CaZrMn4Si4 (P4/mmm, tetragonal) was studied in r²SCAN, where its cell volume per atom equals 15 Å^3/atom.

Within r²SCAN, ScCuAg (P4/mmm, tetragonal) is found to have a cell volume per atom of 17 Å^3/atom.

gamma-brass Rh2Zn11 was studied in r²SCAN, where its cell volume per atom equals 14 Å^3/atom.

Within r²SCAN, Pd2AuGa (P4/mmm) is found to have a cell volume per atom of 15 Å^3/atom.

K2BiGaI6 (R3) was studied in r²SCAN+rVV10, where its cell volume per atom equals 43 Å^3/atom.

Within r²SCAN, Ba2Ca (I4/mmm, tetragonal) is found to have a cell volume per atom of 59 Å^3/atom.

Within r²SCAN, Cs2AlPu3O12 (R-3m) is found to have a cell volume per atom of 17 Å^3/atom.

Experiment gives NdRu3B2 (P6/mmm) a volume of 13.32 Å³/atom (diffraction). NdRu3B2 (P6/mmm, hexagonal) was studied in r²SCAN, where its cell volume per atom equals 13 Å^3/atom.